* TiZrPb2O6 (space group P4mm, #99): DFT (LDA) atomic volume 13.0 Å3/atom
* rhombohedral NbKO3 (space group R3m, #160): MACE-MPA-0 (machine-learned potential) atomic volume 13.7 Å3/atom; vs observed: NbKO3 (P4mm): volume 12.98 Å³/atom (diffraction)
* Ti3LiS6 (space group P-3m1, #164), +3% isotropic strain within the (0001) plane: PBE+D3(BJ) atomic volume 17.6 Å3/atom
* SiGe (space group P63/mmc): GFN1-xTB (tight binding) atomic volume 18.6 Å3/atom
* Ge6TeS2Se3 (space group Cm): PET-OMAD-S (machine-learned potential) atomic volume 23.3 Å3/atom
* RhSi (space group P21/c, #14), -2.25% isotropic strain within the (001) plane: PET-OMAD-S (machine-learned potential) atomic volume 12.8 Å3/atom; vs observed: unstrained RhSi (P21/c): volume 13.04 Å³/atom (diffraction)
* ZrTiN2 (space group R-3m): DFT-PBE atomic volume 10.9 Å3/atom
* SnSiGe2 (space group P-4m2, #115), +1.5% isotropic strain within the (100) plane: DFT-PBE atomic volume 26.2 Å3/atom
* SiO2 (space group Cmce, #64), under uniaxial strain of +1.5% in the [010] direction: non-SCC DFTB (tight binding) atomic volume 16.6 Å3/atom; vs observed: unstrained SiO2 (P3221): volume 12.54 Å³/atom (diffraction)
* Hg2SSe (space group P3m1, #156), -1.2% isotropic strain within the (0001) plane: DFT-PBE atomic volume 28.3 Å3/atom
* orthorhombic AlAgO2, -1.2% isotropic strain within the (010) plane: MACE-MPA-0 (machine-learned potential) atomic volume 13.1 Å3/atom; vs observed: unstrained AlAgO2 (Pna21): volume 12.73 Å³/atom (diffraction)
* SnBi (space group Cmce), -1.5% uniaxial strain along [010]: DFT-PBE atomic volume 30.1 Å3/atom
* NaAlO2 (space group R3m), at 4.5 GPa: PBE+D3(BJ) atomic volume 10.0 Å3/atom
* famatinite Cu3SbS4 (space group I-42m, #121): DFT-PBEsol atomic volume 19.0 Å3/atom; vs observed: volume 19.55 Å³/atom (diffraction)
* ZnPbSeTe (space group R3m, #160): MACE-MPA-0 (machine-learned potential) atomic volume 30.7 Å3/atom
* TiZrBa2O6 (space group Fm-3m, #225), under uniaxial strain of +1% in the [001] direction: PET-OMAD-S (machine-learned potential) atomic volume 13.6 Å3/atom
* Sr2CuO3 (space group Immm), +0.5% biaxial strain in the (001) plane: PET-OMat-S (machine-learned potential) atomic volume 15.0 Å3/atom; vs observed: unstrained Sr2CuO3 (Immm): volume 14.54 Å³/atom (diffraction)
* NaScRu2O6 (space group I-42m): WC atomic volume 10.9 Å3/atom
* GaAlIn4PAs5 (space group Cm, #8): revTPSS atomic volume 26.1 Å3/atom
* Au4NF (space group P-43m, #215), at 10 gigapascals: DFT-r2SCAN atomic volume 17.1 Å3/atom
* Sc2In2AlN5 (space group Imm2): DFT-PBEsol atomic volume 11.3 Å3/atom
* Li2O (space group Pn-3m): PET-OMat-S (machine-learned potential) atomic volume 12.2 Å3/atom; vs observed: Li2O (Fm-3m): volume 8.22 Å³/atom (diffraction)
* MgSbBiS (space group P4/nmm, #129), at 3 gigapascals: DFT-PBEsol atomic volume 23.2 Å3/atom
* TiGe (space group F-43m, #216): r2SCAN+rVV10 atomic volume 24.5 Å3/atom